First-principles data

DFT-PBEsol gives ZnHgSe2 (No. 115) a polycrystalline shear modulus in the Voigt-Reuss-Hill approximation of 19.60 GPa, a Hill Young's modulus EH of 52.79 GPa, a Γ-point frequency of the computational cell's topmost phonon branch of 202.2 cm^-1, a ΔE_mix vs. F-43m ZnSe and F-43m HgSe of 17.18 meV per atom, a Poisson's ratio νH in the Hill approximation of 0.347 and a vL (polycrystal) of 3.480 km/s.
AM05 predicts that wolframite InTaO4 (P2/c) (on the lattice of YTaO4) (remark: doubtful) has an effective mass of electrons of 1.07 m0.
Measurements on ScPt (Pm-3m) find a = 3.268 Å (diffraction). DFT-PBEsol predicts that B2 ScPt (No. 221) has a D_calc of 11.48 g/cc, an average nearest-neighbor distance of 2.826 Å, a cell length a of 3.263 Å and a ⟨d⟩ from the Pt site to its 8 NNs of 2.826 Å.
DFT (LDA) gives AlIn3 (No. 139) a D(E) averaged from about 0.4 eV below to about 0.4 eV above EF of 0.412 states/eV per atom.
DFT-PBEsol gives ZrAg (P4/nmm) (on the lattice of TiAg) (remark: doubtful) a phonon-limited resistivity along the c axis at 300 K of 17.33 uOhm cm and a total EPC strength λ of 0.327.
DFT-PBEsol gives NbRuSb half-Heusler an atomic volume of 19.1 Å^3/atom.
In experiments on CsF (Fm-3m), the shear modulus is 9.61 GPa (NaCl structure, polycrystal, 298 K, Voigt-Reuss-Hill average of single-crystal constants, from single-crystal elastic constants), the Young's modulus is 25.41 GPa (NaCl structure, polycrystal, 298 K, Voigt-Reuss-Hill average of single-crystal constants, from single-crystal elastic constants), the C11 is 44.06 GPa (NaCl structure), the C12 is 13.8 GPa (NaCl structure), the C44 is 7.03 GPa (NaCl structure, single crystal, 298 K, adiabatic, ultrasonic) and the Poisson's ratio is 0.323 (NaCl structure, polycrystal, 298 K, Voigt-Reuss-Hill average of single-crystal constants, from single-crystal elastic constants). DFT (LDA) gives rock-salt cesium fluoride a polycrystalline shear modulus in the Voigt-Reuss-Hill approximation of 11.93 GPa, a Hill Young's modulus EH of 32.05 GPa, an elastic modulus C11 of 67.15 GPa, an elastic modulus C12 of 17.61 GPa, an elastic modulus C44 of 6.96 GPa and a Poisson's ratio νH in the Hill approximation of 0.343.
Experiment gives GaAs (F-43m) at ambient pressure a thermal conductivity of 0.455 W/(cm K) (300 K, lattice part). PET-OMAD-S (machine-learned potential) predicts that zinc-blende GaAs (F-43m) (at 2 GPa) has a mean κ_lat (T = 300 K) of 34.43 W/(m·K) and an orientation-averaged phonon thermal conductivity at 300 K for isotopically pure material of 35.10 W/(m·K).
When Ca (Fm-3m) is measured, the resistivity is 3.43 μΩ cm (fcc, 273 K). DFT-r2SCAN gives fcc Ca (Fm-3m) (remark: doubtful) a bulk resistivity at room temperature of 5.9 uOhm cm.
Stillinger-Weber (force field) predicts that Zn3CdSe4 (Cm) has a ΔE_mix vs. P63mc CdSe and P63mc ZnSe of 11.90 meV per atom.
DFT-r2SCAN predicts that NbWCo6 (No. 187) has a ΔHf of 0.04 eV per atom.
PET-OMAD-S (machine-learned potential) gives CaB2SnO6 (R-3) a polycrystalline shear modulus in the Voigt-Reuss-Hill approximation of 60.14 GPa, a Hill Young's modulus EH of 154.9 GPa, an elastic modulus C11 of 257.2 GPa, an elastic modulus C12 of 93.16 GPa, an elastic modulus C13 of 75.14 GPa and an elastic modulus C33 of 143.2 GPa.
HSEsol predicts that double perovskite barium indium niobate has a calculated electronic band gap of 5.08 eV.
DFT-r2SCAN predicts that B2 ScCd (Pm-3m) has a D(E) averaged from about 0.2 eV below to about 0.2 eV above EF of 0.835 states/eV per atom and a Fermi velocity averaged over the Fermi surface of 4.156 10⁵ m/s.
AM05 gives B3N2P (No. 119) (+2% biaxial strain parallel to (100)) an atomic volume of 7.8 Å^3/atom.
SCAN gives NbVB (No. 156) an atomic volume of 13.0 Å^3/atom.
In experiments on Si0.5Ge0.5 (alloy, amorphous), the optical gap is 1.45 eV (film, hydrogenated a-Si,Ge:H, about 50 at.% Ge, glow discharge, Tauc plot). GFN1-xTB (tight binding) gives zinc-blende SiGe (No. 216) a calculated electronic band gap of 0.34 eV.
In experiments on unstrained CaSe (NaCl type, Fm-3m), the band gap is 3.85 eV (single crystal, 2 K, indirect, X conduction band to Γ valence band). DFT-HSE06 predicts that rock-salt calcium selenide (No. 225) (+2.4% biaxial strain parallel to (001)) has a calculated electronic band gap of 3.10 eV.
DFT-r2SCAN predicts that AlBPSb (No. 156) (under uniaxial strain of +0.8% in the [0001] direction) has a calculated minimum direct energy gap of 1.435 eV.
SevenNet-0 (machine-learned potential) gives AuInBi (No. 129) a frequency of the lowest Γ-point optical mode (negative values denote imaginary frequencies) of 34.74 cm^-1.
Experiment gives unstrained SrSe (Fm-3m) a volume of 30.23 Å³/atom (diffraction). WC gives B1 strontium selenide (+1.5% biaxial strain parallel to (001)) an atomic volume of 30.5 Å^3/atom.
PET-OMAD-S (machine-learned potential) predicts that Y3CuAu2 (No. 164) has a vt (polycrystal) of 1.883 km/s and a Debye temperature (elastic) of 225.3 K.
DFT-PBEsol gives GaAlP2 (No. 156) (at a pressure of 2 GPa) a volume change of -2.197 %.
DFT-HSE06 predicts that Al2PAs (I-42d) has a calculated electronic band gap of 2.17 eV.
DFT-r2SCAN predicts that V2WCN2 (P3m1) (remark: without LO-TO splitting) has a top zone-centre optical mode of 729 cm^-1.
DFT (LDA) gives Ti2NbCN2 (I4mm) a D(E) averaged from about 0.2 eV below to about 0.2 eV above EF of 0.314 states/eV per atom.
PET-OMAD-S+D3(BJ) (machine-learned potential) predicts that NaCaAs (No. 129) (remark: without LO-TO splitting) has a top zone-centre optical mode of 254 cm^-1.
DFT (LDA) predicts that Ti4CN3 (Pm-3m) has an atomic volume of 9.2 Å^3/atom.
BLYP predicts that BaAlGeH (No. 156) ((0001) plane strained biaxially by +2%, remaining dimensions unchanged) has a calculated electronic band gap of 0.69 eV.
PET-OMat-S (machine-learned potential) gives NaZnAs (No. 216) an atomic volume of 21.4 Å^3/atom.
As measured, SrCl2 (Fm-3m) has a band gap of 7.5 eV (Cl K and L2). HSE06@PBE gives fluorite-type SrCl2 (Fm-3m) a calculated minimum direct energy gap of 6.859 eV.
DFT-PBEsol gives hexagonal close-packed rhenium a D(E) averaged from about 0.2 eV below to about 0.2 eV above EF of 0.783 states/eV per atom, an unscreened plasma energy averaged over polarisation directions of 7.729 eV, an ab-plane unscreened plasma frequency of 7.099 eV, an intraband plasma frequency ωp (E ∥ c) of 8.854 eV, a ρ × λ (directional average) of 5.811 10⁻¹⁶ Ω m² and a (ρλ)_ab of 6.844 10⁻¹⁶ Ω m².